{"compound": "O4 Rh1 Ta1", "space_group": "P-42_1m, tetragonal", "method": "r2SCAN+rVV10", "density [g/cm³]": 8.67, "energy above competing phases [meV/atom]": -18, "cohesive energy [eV/atom]": 6.50}
{"compound": "C2 N2 Se2 Zn1", "space_group": "Fdd2, orthorhombic", "method": "r2SCAN meta-GGA", "remark": "without LO-TO splitting", "top optical phonon [cm⁻¹]": 2197}
{"compound": "CaLaCo4B4", "space_group": "P4/mmm", "method": "r2SCAN meta-GGA", "density [g/cm³]": 5.95, "energy above competing phases [meV/atom]": 3, "cohesive energy [eV/atom]": 5.36, "states at Fermi level [per eV per atom]": 0.35}
{"compound": "Al1 B2 Nb2", "space_group": "P4/mbm, tetragonal", "method": "r2SCAN meta-GGA", "density [g/cm³]": 6.53, "energy above competing phases [meV/atom]": 180, "cohesive energy [eV/atom]": 6.32, "states at Fermi level [per eV per atom]": 0.67}
{"compound": "Cl7 Na3 Pb2", "space_group": "C2/m, monoclinic", "method": "r2SCAN+rVV10", "density [g/cm³]": 4.15, "energy above competing phases [meV/atom]": 18, "cohesive energy [eV/atom]": 3.35}
{"compound": "As2 Ca1 Ni2", "space_group": "I4/mmm, tetragonal", "method": "r2SCAN, for the best-conducting or the mean polarisation", "energy of the lowest plasmon for the best-conducting or the mean polarisation [eV]": 2.81}
{"compound": "F1 H5 O2", "space_group": "P2_1/m, monoclinic", "method": "r2SCAN+rVV10", "net moment [μB per atom]": 0.00}
{"compound": "ScOCl", "space_group": "Pmmn", "method": "an independent-particle absorption spectrum (r2SCAN+rVV10, shifted to HSE06's gap)", "birefringence at 589 nm": 0.109, "refractive index at 589 nm": 1.88, "calculated height of the onset of absorption above the band gap [eV]": 0.08}
{"compound": "F5 Zn2", "space_group": "Cmmm, orthorhombic", "method": "r2SCAN+rVV10", "volume [Å³ per atom]": 13.3}
{"compound": "F6 Li1 Nb1", "space_group": "R-3, rhombohedral", "method": "r2SCAN meta-GGA", "energy of formation [eV per atom]": -3.38}
{"compound": "CsPdTlAs2", "space_group": "Cmcm", "system": "temperature: 300", "method": "r2SCAN+rVV10", "lattice thermal conductivity in its best direction at 300 K by the Boltzmann equation in r2SCAN [W/(m K)]": 0.61, "mean lattice thermal conductivity with one isotope of each element at 300 K by the Boltzmann equation in r2SCAN [W/(m K)]": 0.51, "mean width of the phonons, as a share of their frequency, in r2SCAN with dispersion forces at 300 K [%]": 5.2, "share of the lattice thermal conductivity that is tunnelling between modes in r2SCAN with dispersion forces at 300 K [%]": 17, "share of the heat-carrying phonons' scattering that is by four-phonon collisions at 300 K by the Boltzmann equation in r2SCAN [%]": 18, "free path beyond which half of the heat is carried at 300 K by the Boltzmann equation in r2SCAN [nm]": 5.7}
{"compound": "Sn3 Zn1 Zr5", "space_group": "P6_3/mcm, hexagonal", "method": "r2SCAN meta-GGA", "net moment [μB per atom]": 0.00}
{"compound": "YCo4B4", "space_group": "P42/nmc", "method": "r2SCAN meta-GGA", "calculated band gap [eV]": 0.00}
{"compound": "RbTi2(PO4)3", "space_group": "R-3c", "method": "r2SCAN+rVV10", "density [g/cm³]": 3.29, "energy above competing phases [meV/atom]": -21, "cohesive energy [eV/atom]": 5.91}
{"compound": "Ag2IF·H2O", "space_group": "P2_1, monoclinic", "method": "r2SCAN+D4", "calculated band gap [eV]": 1.55}
{"compound": "CsICl2", "space_group": "R-3m", "method": "HSE06+D3", "energy of formation [eV per atom]": -1.33, "observed": "formation enthalpy = -511 kJ/mol (powder, reaction calorimetry with aqueous silver nitrate)"}